DFT results

WAg2Cu (P4/mmm) by PET-OMat-S (machine-learned potential) -> B<sub>0</sub> 143 GPa
LiNbO3-type LiTaO<sub>3</sub> by TASK -> calculated VBM–CBM gap 4.9 eV; vs expt.: band gap 4.8 eV (powder, UV-vis diffuse reflectance)
KLuO2 (R-3m) by optB88-vdW (remark: without LO-TO splitting) -> ω<sub>max</sub>(Γ) 504 1/cm
ordered Ba<sub>0.5</sub>Sr<sub>0.5</sub>PtNi (Imm2) by LDA -> mean density of states in a window of roughly ±0.4 eV centred on E<sub>F</sub> 0.653 states/eV per atom
PbLaO<sub>2</sub>F (P2<sub>1</sub>/m) by LDA (remark: doubtful: it includes the strain energy of another functional's geometry) -> ΔE<sub>f</sub> -3.0 eV/atom
Si<sub>2</sub>Al (P4/mmm), in the Ga<sub>2</sub>Al lattice by r2SCAN -> mean density of states in a window of roughly ±0.2 eV centred on E<sub>F</sub> 0.480 states/eV per atom, Drude ħω_p (rms average over x, y and z) 11.62 eV, bare in-plane plasma frequency ω<sub>p</sub>,ab 11.52 eV, Drude ħω_p (c-axis component) 11.82 eV, directionally averaged resistivity–mean free path product 5.310 10⁻¹⁶ Ω m², basal-plane ρλ 5.498 10⁻¹⁶ Ω m²
ordered InP<sub>0.2</sub>Sb<sub>0.8</sub> (I-4) by PBEsol+D3(BJ) -> ΔE<sub>f</sub> 0.0 eV/atom
cesium copper fluoride CsCu<sub>2</sub>F<sub>3</sub> (Immm) by PET-MAD-S 1.6 (machine-learned potential) (remark: doubtful: it relaxed to a cell whose proportions differ from the given one's by over 8%; without LO-TO splitting) -> ω<sub>max</sub>(Γ) 428 1/cm